First-principles data

PdPtNi₂Si₂ (palladium platinum nickel silicide) in P2₁/m was studied in N12 (remark: doubtful: it includes the strain energy of another functional's geometry), where its formation energy equals -0.8 eV per atom. V₂Fe₃S₄ (vanadium iron sulfide) in Cm was studied in MS1 (remark: doubtful: it includes the strain energy of another functional's geometry), where its energy of mixing from V5S4 and Fe5S4 in the I4/m structure equals -9.515 meV/atom. Within r2SCAN+D3(BJ)-ATM, the (110) surface of Ca₂BiF (calcium bismuth fluoride) in P2₁/c (film thickness 10.6 Å) is found to have a surface energy of 0.8 J/m². Within HISS, the (010) surface of W₂Si (tungsten silicide) in Fddd (film thickness 4.2 Å) is found to have a work function of 4.3 eV. The (100) surface of CaTi₂WO₈ (calcium titanium tungsten oxide) in C2/m (film thickness 10.5 Å) was studied in optB86b-vdW, where its ionization potential equals 6.9 eV. The (101̄0) surface of AuZn₅ intermetallic in P6̄2m (film thickness 16.5 Å) was studied in vdW-DF-C09, where its density of states within about 0.2 eV of the Fermi level equals 0.202 states/eV per atom. Within DFT-PBEsol, lutetium cobaltite perovskite is found to have a volume of 10 Å³ per atom. In the lab, it shows a volume of 10.01 Å³/atom (diffraction). The (001) surface of MoGaO₃ (molybdenum gallium oxide) in C2/c (film thickness 7.8 Å) was studied in DFT-HSE06 (remark: not the ground state; doubtful), where its ionization potential equals 4.5 eV. Within DFT-r2SCAN, substitutional Cd on the Sc site in ScBi₂InO₆ (scandium bismuth indium oxide) in R3 (25% Cd substitution) is found to have a net spin moment of the cell of 1 μB and a largest spin moment on one atom of 0.186 μB. Within MACE-MPA-0 (machine-learned potential), Sc₆Cd₅Si (scandium cadmium silicide) in Cmmm is found to have a volume of 21 Å³ per atom. A (101) slab of CrAl₄ intermetallic (t_film ≈ 12 Å, surface ∥ parent {215}_tet, Ga replacing the outermost Al) was studied in DFT-HSE06, where its calculated band gap equals 0.0 eV. Ga substituting for Sn in CrRu2Sn in R-3m (1 in 8) was studied in DFT-PBEsol, where its density of states within about 0.4 eV of the Fermi level equals 0.659 states/eV per atom, its net spin moment of the cell equals 0.000 μB and its largest spin moment on one atom equals 2.292 μB. SrAu₃Sn₃ intermetallic in Pmmn was studied in DFT-PBEsol, where its density of states within about 0.4 eV of the Fermi level equals 0.341 states/eV per atom. Within SCAN+rVV10, the (112̄0) surface of CaRu₂O₆ (calcium ruthenium oxide) in P3̄1m (film thickness 10.4 Å) is found to have a calculated band gap of 0.3 eV. Within DFT-HSE06, a neutral B interstitial defect in D019 Co₃Pt in P6₃/mmc (24-atom host supercell) (remark: doubtful: the cells may be in different spin or electronic states, so their differences needn't come from the stated change) is found to have a density of states within about 0.4 eV of the Fermi level of 0.299 states/eV per atom, a spin polarisation near the Fermi level of -37.20 %, a net spin moment of the cell of 36.8 μB and a largest spin moment on one atom of 2.187 μB. Ti₈Mn₂Co₅Rh intermetallic in I4/mmm was studied in DFT-PBEsol, where its formation energy equals -0.5 eV per atom. Within DFT-HSE06, substitutional Na on the Sn site in Cu₂SnTe₃ (copper tin telluride) in Cm (1 of 5 replaced) is found to have a density of states within about 0.4 eV of the Fermi level of 0.287 states/eV per atom. Substitutional Au on the Ti site in corundum-type titanium sesquioxide (25% Au substitution) was studied in WC, where its density of states within about 0.4 eV of the Fermi level equals 0.673 states/eV per atom. Within MACE-MPA-0 (machine-learned potential), Fe3CoPt2Ni6 in Pm is found to have a transverse speed of sound in a polycrystal of 2.819 km/s and an elastic Debye temperature of 408.7 K. Within DFT-HSE06, the (100) surface of CdHg₂Zn₂Te₅ (cadmium mercury zinc telluride) in C2 (film thickness 5.0 Å) is found to have an ionization potential of 5.6 eV. A (001) slab of CrAl₁₂ intermetallic (roughly 8 Å in thickness, outermost Al sites occupied by Si) was studied in HSEsol, where its calculated band gap equals 0.0 eV. IO₆PbSc in P312 was studied in DFT-HSE06, where its calculated widest gap near the Fermi level equals 3.329 eV and its calculated gap between filled and empty levels equals 3.329 eV. The (100) surface of Sr5S4Se in C2/m (12.3 Å film) was studied in r2SCAN+D3(BJ)-ATM, where its surface energy equals 1.3 J/m². Within DFT-r2SCAN, substitutional F on the O site in LaYO₃ (lanthanum yttrium oxide) in P6/mmm (1 of 18 replaced) is found to have a lattice constant a of 6.117 Å, a lattice constant c of 6.353 Å, a mean distance from the doped site to its 4 nearest neighbours of 2.467 Å and a change in volume per atom of -0.052 %.